1. Ge1 O8 Sn3 (space group Pmmm), Bi dopant on a Sn site (site 3 of 3), on 1 of 6 sublattice sites: PBE+D3(BJ) (remark: doubtful: the moment doesn't fit the electron count, so bands are partly filled on this k-mesh) total spin moment ms of the cell 0.555 μ_B, maximum spin magnetic moment on a single atom 0.110 μ_B
2. Al2 Ga1 P3 (space group Imm2), (100)-oriented surface, thickness t = 5.8 Å: r2SCAN (remark: doubtful: it includes the strain energy of another functional's geometry) E_surf 1.1 J/m^2
3. Al1 As1 In1 P1 (space group Cc), (010)-oriented surface, thickness t = 8.2 Å: HSE06@PBE calculated energy band gap 2.0 eV
4. cubic Ti2C, (001)-oriented surface, thickness t = 6.5 Å: PBE E_vac − EF 3.8 eV
5. Cs2 I6 Sn1 (space group Fm-3m): HSE06@PBE calculated energy band gap 1.0 eV
6. Br1 Cr1 S1 (space group Pmmn), 2D sheet, N = 2 layers: LDA maximum spin magnetic moment on a single atom 3.018 μ_B
7. Nb1 Se4 W1 (space group P-6m2): PBEsol DOS near EF (about ±0.4 eV) 0.401 states/eV per atom
8. TaNbN (space group P3m1), Mo substituting for Ta, 1 in 9: PET-OMat-S (machine-learned potential) substitution energy 1.0 eV
9. MgZnSi2O6 (space group R3), V substituting for Si (site 1 of 2), 12.5% V: PBEsol total spin moment ms of the cell 1 μ_B, maximum spin magnetic moment on a single atom 0.761 μ_B
10. AlAs, (110) film, about 14 Å thick: r²SCAN+D3(BJ) conduction band minimum below the vacuum level 4.5 eV
11. Co2Si (space group Pnma), (100) surface, 9.8 Å film: PET-OMat-S (machine-learned potential) E_surf 2.3 J/m^2
12. Se1 Te1 W1 (space group P-3m1), 2D sheet, layer number N = 1: HSE06@PBE calculated energy band gap 1.9 eV
13. V2 Zr1 (space group I41/amd), Na dopant on a Zr site, +2.4% biaxial strain in the (001) plane, 1/8 doping: r2SCAN substitution energy 2.5 eV
14. TiSiC2 (space group Cm), As substituting for C (site 3 of 10), 1 in 20: revPBE total spin moment ms of the cell 0.976 μ_B, maximum spin magnetic moment on a single atom 0.160 μ_B
15. CaWO4 (space group I41/a), neutral H interstitial, 24-atom cell: HSE06@PBE calculated largest Eg near the Fermi energy 3.735 eV, calculated energy gap between occupied and unoccupied states 1.892 eV, total spin moment ms of the cell 1 μ_B, maximum spin magnetic moment on a single atom 0.667 μ_B
16. C15 HfNi2 (space group Fd-3m): PBEsol atomic volume 13 Å^3/atom [observed: volume 13.72 Å³/atom (diffraction)]
17. N3 Ru2 W1 (space group P3m1), neutral Ru vacancy (site 1 of 4), 48-site supercell, all Δμ = 0 relative to the elemental phases: r2SCAN (remark: doubtful: it includes the strain energy of another functional's geometry) E_form 1.1 eV
18. K2 Nb1 O6 Ta1 (space group Fm-3m), neutral K vacancy, 40-site supercell, all Δμ = 0 relative to the elemental phases: PBE (remark: doubtful: it includes the strain energy of another functional's geometry) E_form 4.3 eV
19. Hg1 S3 Se3 Zn5 (space group P3m1), Mg dopant on a Zn site (site 1 of 5), on 1 of 15 sublattice sites: PBEsol substitution energy -1.0 eV
20. zinc blende AlN, (110)-oriented surface, thickness t = 6.2 Å: RPBE ionization potential 5.6 eV [observed: AlN (P63mc): ionisation energy 9.5 eV (air-exposed epitaxial film, unchanged after sputter and anneal, synchrotron ARUPS)]
21. S1 Se1 V1 (space group P-6m2): LDA DOS near EF (about ±0.4 eV) 0.598 states/eV per atom, spin polarisation in the vicinity of the Fermi level -10.57 %, maximum spin magnetic moment on a single atom 0.823 μ_B
22. Pt2Si3 (space group P63/mmc), (0001) surface, 18.1 Å film: PBEsol E_vac − EF 4.3 eV
23. K8 S3 Se1 (space group Pm-3m): PBE atomic volume 36 Å^3/atom
24. C1 N2 Ta2 Ti1 (space group Pm), B dopant on a C site, 16.7% B doping: r2SCAN lattice parameter along the a axis 5.078 Å, unit-cell edge length b 2.905 Å, c 5.274 Å, mean dopant-site bond length (CN = 5) 2.227 Å, ΔV/V (per-atom volumes) 0.633 %